{"formula": "AlLaS3", "sg": "R-3c", "xc": "r2SCAN meta-GGA", "average volume per atom [Å^3/atom]": 20}
{"formula": "PtSnSr", "sg": "P2_13", "measured": "PtSnSr (Pnma): volume 23.97 Å³/atom (diffraction)", "xc": "DFT (PBEsol)", "average volume per atom [Å^3/atom]": 28}
{"formula": "MgWN2", "sg": "P63/mmc", "xc": "MACE-MPA-0 (machine-learned potential)", "lowest q = 0 optical phonon frequency ν_opt (minus sign if imaginary) [1/cm]": 48.79}
{"formula": "WSe2", "sg": "P-6m2", "case": "-1.5% biaxial strain in the (0001) plane", "measured": "WSe2 (monolayer, P63/mmc): hole mass 0.45 m_e (monolayer, temperature dependence of Shubnikov-de Haas oscillation amplitude)", "xc": "GFN1-xTB (tight binding)", "remark": "doubtful: it relaxed to a cell whose proportions differ from the given one's by over 8%", "harmonic average of the effective mass of holes over crystal directions [m_e]": 1.200, "strain energy per atom [meV per atom]": 5.517, "half-trace of the in-plane stress tensor (compression negative) [GPa]": -3.116}
{"formula": "perovskite-type CMn4", "sg": "Pm-3m", "case": "uniaxial strain ε = +3.6% along [001]", "xc": "r2SCAN meta-GGA", "calculated bandgap [eV]": 0.0}
{"formula": "Ag2O4Sc", "sg": "I4_1/a", "case": "uniaxial strain ε = -0.75% along [001]", "xc": "PET-MAD-S 1.6 (machine-learned potential)", "strain energy per atom [meV per atom]": 0.388, "uniaxial tensile stress (negative in compression) [GPa]": -1.523}
{"formula": "NiPt2Si3Ti3", "sg": "P3m1", "case": "+2% [11-20] uniaxial strain, lateral dimensions fixed", "xc": "AK13", "remark": "doubtful", "me* [m_e]": 0.59}
{"formula": "Pt2S6Zr", "sg": "C2/m", "case": "uniaxial strain ε = -0.5% along [010]", "xc": "r2SCAN+D3(BJ)", "calculated direct band gap [eV]": 1.285}
{"formula": "AlMo5Ni6", "sg": "Immm", "xc": "r2SCAN meta-GGA", "remark": "without LO-TO splitting", "top zone-centre optical mode [1/cm]": 337}
{"formula": "AlBeIrZr", "sg": "P-42m", "xc": "DFT (PBEsol)", "average volume per atom [Å^3/atom]": 15}
{"formula": "Co3Cu4Pt", "sg": "P2/m", "case": "+0.8% (001) biaxial strain", "xc": "r2SCAN meta-GGA", "average volume per atom [Å^3/atom]": 12}
{"formula": "Cl4Hf", "sg": "P2/c", "case": "+1% (001) biaxial strain", "xc": "SCAN", "me* [m_e]": 2.65}
{"formula": "COScY", "sg": "P6_3mc", "case": "in the unit cell of YAlCO", "xc": "ωB97X", "calculated bandgap [eV]": 7.2}
{"formula": "MgPdO3", "sg": "P63/mmc", "xc": "DFT (PBEsol)", "formation energy [eV atom⁻¹]": -1.1}
{"formula": "RhAgNiAl5", "sg": "P3m1", "case": "at 4 GPa", "xc": "SCAN", "calculated bandgap [eV]": 0.0}
{"formula": "Hg5Pb3S8", "sg": "P3m1", "xc": "r2SCAN meta-GGA", "remark": "doubtful", "formation energy [eV atom⁻¹]": -0.3}